Simulation summary

We ran r2SCAN meta-GGA on Zr3TiO8 (space group #121) and found that its calculated largest gap near E_F is 3.816 eV and its calculated E_LUMO − E_HOMO is 3.816 eV.

When a neutral N vacancy (site 7 of 16) in Si9Ge3N16 (space group P1) (28-atom cell) is calculated with DFT (PBE), the calculated largest gap near E_F is 1.581 eV and the calculated E_LUMO − E_HOMO is 0.250 eV.

We ran HSE06@PBE on a neutral vacant sulfur site (site 1 of 3) in W2Mo2S3Se5 (space group #6) (24-atom cell) and found that its calculated largest gap near E_F is 1.111 eV and its calculated E_LUMO − E_HOMO is 1.111 eV.

When spinel dimagnesium silicate is calculated with DFT (PBE), the calculated largest gap near E_F is 4.784 eV and the calculated E_LUMO − E_HOMO is 4.784 eV. Measurements on Mg2SiO4 (forsterite, Pnma) find a band gap of 8.7 eV (300 K, normal-incidence specular reflectance).

When neutral interstitial lithium in Sc2GaN3 (space group #164) (under -0.5% of biaxial strain in the (0001) plane ({111} on the underlying cubic axes), 24-atom cell) is calculated with DFT (PBE), the calculated largest gap near E_F is 0.824 eV and the calculated E_LUMO − E_HOMO is 0.000 eV.

We ran HSE06@PBE on YLuTa2O8 (space group #5) and found that its calculated largest gap near E_F is 5.938 eV and its calculated E_LUMO − E_HOMO is 5.938 eV.

We ran DFT (PBE) on a tin atom occupying an aluminum lattice site in 2H delafossite copper aluminum dioxide (1 in 8) and found that its calculated largest gap near E_F is 1.004 eV and its calculated E_LUMO − E_HOMO is 0.000 eV.

When MoSTe (space group #8) is calculated with r²SCAN+D3(BJ), the calculated largest gap near E_F is 0.396 eV and the calculated E_LUMO − E_HOMO is 0.396 eV.

We ran PBE0 on YScAlN3 (space group P1) and found that its calculated largest gap near E_F is 2.165 eV and its calculated E_LUMO − E_HOMO is 2.165 eV.

We ran HSE06@PBE on As substituting for N (site 3 of 6) in Ga2AlN3 (space group P3m1) (1 in 18) and found that its calculated largest gap near E_F is 2.585 eV and its calculated E_LUMO − E_HOMO is 2.585 eV. As measured, Ga2AlN3 (alloy, P63mc) has a band gap of 4.09 eV (film, photoluminescence peak).

We ran HSE06 hybrid DFT on a phosphorus atom occupying an oxygen lattice site in R-phase bismuth iron oxide (1 in 18) and found that its calculated largest gap near E_F is 0.798 eV, its calculated E_LUMO − E_HOMO is 0.148 eV, its cell spin magnetic moment is 1 μ_B and its maximum site-projected spin moment is 3.928 μ_B.

We ran HSE06 hybrid DFT on Rb2NiTe2 (space group #12) and found that its calculated largest gap near E_F is 1.368 eV and its calculated E_LUMO − E_HOMO is 1.368 eV.

We ran r²SCAN0 on a neutral silicon antisite on the germanium site (site 1 of 2) in Ge3Si7 (space group #44) (30-atom cell) and found that its calculated largest gap near E_F is 1.981 eV and its calculated E_LUMO − E_HOMO is 1.981 eV. In experiments on Si0.7Ge0.3 (alloy, amorphous), the optical gap is 1.5 eV (film, hydrogenated (a-SiGe:H), Tauc plot).

We ran r2SCAN meta-GGA on zinc thioindate (space group #141) and found that its calculated largest gap near E_F is 1.984 eV and its calculated E_LUMO − E_HOMO is 1.984 eV. Measurements on ZnIn2S4 (phase not stated) find an optical gap of 2.58 eV (powder, direct Tauc plot, solvothermal in ethylene glycol at 120 C, diffuse reflectance).

When a lanthanum atom occupying a hafnium lattice site in 1T-hafnium(IV) sulfide (space group #164) (1 in 9) is calculated with PBE+D3(BJ), the calculated largest gap near E_F is 1.155 eV and the calculated E_LUMO − E_HOMO is 0.000 eV. In experiments on undoped HfS2 (P-3m1), the band gap is 1.9 eV.

We ran r2SCAN meta-GGA on Al3AsP2 (space group #156) and found that its calculated largest gap near E_F is 1.686 eV and its calculated E_LUMO − E_HOMO is 1.686 eV.

When Mg7ZnO8 (space group #65) is calculated with HSE06 hybrid DFT, the calculated largest gap near E_F is 5.631 eV and the calculated E_LUMO − E_HOMO is 5.631 eV.

We ran r²SCAN+rVV10 on WMoO6 (space group #6) (under +3% of biaxial strain in the (001) plane (on the ordered crystal's own axes)) and found that its calculated largest gap near E_F is 2.398 eV and its calculated E_LUMO − E_HOMO is 2.398 eV.

When a neutral native boron interstitial in boron nitride (space group #36) (under +1.6% of biaxial strain in the (11-20) plane, 32-atom cell) is calculated with LAK, the calculated largest gap near E_F is 1.746 eV and the calculated E_LUMO − E_HOMO is 0.667 eV. In the lab, undoped BN (hexagonal, P63/mmc) shows a band gap of 5.9 eV (direct).

When neutral interstitial lithium in Al2B4PN5 (space group #21) (24-atom cell) is calculated with PBEsol+D3, the calculated largest gap near E_F is 1.602 eV and the calculated E_LUMO − E_HOMO is 0.000 eV.

When a mercury atom occupying a gallium lattice site in Ga2S2Te (space group #109) (1 in 12) is calculated with vdW-DF-C09, the calculated largest gap near E_F is 1.952 eV and the calculated E_LUMO − E_HOMO is 0.000 eV.

When an aluminum atom occupying a silicon lattice site (site 6 of 6) in TiSi6C7 (space group #160) (5.56% Al) is calculated with DFT (PBE), the calculated largest gap near E_F is 0.626 eV and the calculated E_LUMO − E_HOMO is 0.000 eV.

When Cd substituting for Li in LiF (space group I4/mmm) (under +0.5% of biaxial strain in the (001) plane, 1 in 16) is calculated with HSE06@PBE, the calculated largest gap near E_F is 5.544 eV, the calculated E_LUMO − E_HOMO is 1.173 eV, the cell spin magnetic moment is 1 μ_B and the maximum site-projected spin moment is 0.248 μ_B. In the lab, undoped LiF (Fm-3m) shows a band gap of 14.2 eV (bulk).

When Cr2F5 (space group C2/c) is calculated with r2SCAN meta-GGA (remark: doubtful), the calculated largest gap near E_F is 0.764 eV and the calculated E_LUMO − E_HOMO is 0.764 eV.